Calculated properties

Crystal & Symmetry & Case & Method & Remark & Result & experiment \\
\hline
B₂C₂Ce & P4/mbm & - & SevenNet-0 (machine-learned potential) & - & ΔEf -0.51 eV/atom & - \\
cubic perovskite O₃SrTi & - & zirconium incorporated on the titanium sublattice (Zr_{Ti}), 1 in 7 & PBEsol & - & cell parameter a 3.926 Å; ⟨dNN⟩ (dopant site, 6-fold coordination) 2.047 Å; relative variation of the volume per atom 2.682 % & - \\
AuBr₂IRb & P1̄ & - & MS2 & doubtful: the gap is so narrow that the bands may be inverted & orientationally averaged effective hole mass (harmonic average) 0.159 m₀ & - \\
L10 CoPt & P4/mmm & (110) surface, 7.5 Å film & MEAM (force field) & - & surface energy σ 2.38 J m-2 & - \\
GeO₆Si₂ & C2 & - & PW91 & doubtful: it includes the strain energy of another functional's geometry & SiO₂–GeO₂ mixing energy (P3121 endmembers as reference) 12.57 meV per atom & - \\
PtSi₄TiZr₂ & Pm & neutral platinum antisite on the silicon site (Pt_{Si}) (next to 2 Pt, 3 Si, 1 Ti and 4 Zr), 32-atom cell & PBE & doubtful: the average over energy may be far from the value at the Fermi level itself, and can even change the other way & near-Fermi-level density of states (DOS, window half-width ≈ 0.4 eV) 0.586 states/eV per atom & - \\
H₄N₂SeZn & P2₁ & neutral zinc antisite on the selenium site (Zn_{Se}), 32-atom cell, from the pure elements & PBEsol & - & formation enthalpy 4.30 eV & - \\
ScInAlGaO6 & R3 & - & MACE-MPA-0 (machine-learned potential) & - & GH 81.44 GPa; polycrystalline Young's modulus (Hill) 210.1 GPa; elastic stiffness constant C11 322.4 GPa; elastic stiffness constant C12 150.1 GPa; elastic stiffness constant C13 91.23 GPa; elastic stiffness constant C33 231.6 GPa & - \\
S₄SnZr & P2/m & two-dimensional structure, 1 layer & r2SCAN+rVV10 & - & CBM depth below vacuum 6.30 eV & - \\
LiCuS & P63/mmc & (11-20) surface, 9.7 Å film & r²SCAN & - & ionization potential (IP) 5.64 eV & - \\
CGeSi₂ & P3m1 & - & PBE & - & near-Fermi-level density of states (DOS, window half-width ≈ 0.4 eV) 0.211 states/eV per atom & - \\
B20 CoGe & P213 & (001) surface, 4.6 Å film & r²SCAN & - & average distance from each atom to its closest neighbor 2.323 Å; height difference between the highest and lowest nuclei in the film 2.998 Å; shortest nearest-neighbor distance 2.294 Å & - \\
ordered Ge₀.₂Si₀.₈ & Cm & neutral missing silicon atom (V_{Si}) (site 4 of 8), 30-atom cell, Ge-rich & PBEsol & doubtful & formation enthalpy 2.72 eV & - \\
fluorite CaF₂ & - & neutral interstitial oxygen atom (Oᵢ), 48-atom cell & PBE & - & net magnetic moment of the simulation cell (spin only) 2 Bohr magnetons; maximum spin magnetic moment on a single atom 1.645 Bohr magnetons & - \\
HfZrTi2O8 & P1 & - & PBE+rVV10L & - & ZrTiO₄–HfTiO₄ mixing energy (Pc endmembers as reference) 0.319 meV per atom & - \\
zircon-type O₄VY & - & - & PBEsol & - & cell parameter a 7.110 Å; c-axis length 6.241 Å & a = 7.1, c = 6.28 Å (powder XRD) \\
(1 1 0) ordered RuGe₀.₅Si₀.₅ surface & P4/mmm & 4.2 Å film & r²SCAN & - & vacuum work function 4.77 eV & - \\
wurtzite InN & P63mc & - & PBEsol & - & ΔEf -0.14 eV/atom & formation enthalpy -21 kJ/mol, or -0.109 eV/atom (wurtzite, 298 K) \\
C₂SnZr & P3m1 & neutral missing tin atom (V_{Sn}) (site 3 of 4), 48-atom cell & PBE & doubtful: the moment doesn't fit the electron count, so bands are partly filled on this k-mesh & calculated largest Eg near the Fermi energy 0.517 eV; calculated gap between the highest occupied and lowest unoccupied levels 0.000 eV & - \\
(0 0 1) cubic Na₃SbSe₄ surface & - & 11.1 Å film & revPBE+D3(BJ) & - & CBM depth below vacuum 4.54 eV & - \\
(0 0 1) rock-salt GaN surface & Fm3̄m & 8.4 Å film & PBEsol+D3 & - & CBM depth below vacuum 4.57 eV & GaN (P63mc): electron affinity 4.1 eV \\
Mo₂S₃Se₃W & Cm & two-dimensional structure, 1 layer & SevenNet-l3i5+D3(BJ) (machine-learned potential) & - & ΔEf -0.72 eV/atom & - \\
(112̄0) CGe₂Si₂Sn surface & P3m1 & 7.5 Å film & LDA & - & calculated electronic band gap 0.00 eV & - \\
(112̄0) wurtzite InSb surface & - & 9.4 Å film & LDA & - & CBM depth below vacuum 3.95 eV & InSb (phase not stated): electron affinity 4.59 eV (77 K) \\
CNa₂SSr₂ & P6̄ & neutral interstitial carbon (Cᵢ), 36-atom cell & revPBE+D3(BJ) & doubtful & net magnetic moment of the simulation cell (spin only) 0.444 Bohr magnetons; maximum spin magnetic moment on a single atom 0.162 Bohr magnetons & - \\
BiGe₂SbTe₅ & Cm & - & PET-OMat-S (machine-learned potential) & - & volume per atom 33.3 Å³ per atom & - \\
WGeSi & I4mm & (110) surface, 9.2 Å film & PBE & doubtful: it includes the strain energy of another functional's geometry & surface energy σ 1.98 J m-2 & - \\
WMoS3Se & Pm & sheet, 2 layers & PBE+D3(BJ) & - & energy of cleavage 0.58 J m-2 & - \\
Cd₃S₄Sn & Cmmm & - & revPBE & doubtful: the average over energy may be far from the value at the Fermi level itself, and can even change the other way & near-Fermi-level density of states (DOS, window half-width ≈ 0.4 eV) 0.106 states/eV per atom & - \\
BaGa₂Li₂ & I4/mmm & - & PBEsol & - & volume per atom 23.4 Å³ per atom & - \\
1T-PtTe₂ & - & - & PBEsol & - & volume per atom 24.1 Å³ per atom & volume 24.43 Å³/atom (diffraction) \\
(101̄0) AuCuGe₂ surface & P3̄m1 & 3.4 Å film & PBE & - & average distance from each atom to its closest neighbor 2.466 Å; height difference between the highest and lowest nuclei in the film 1.552 Å; shortest nearest-neighbor distance 2.422 Å & - \\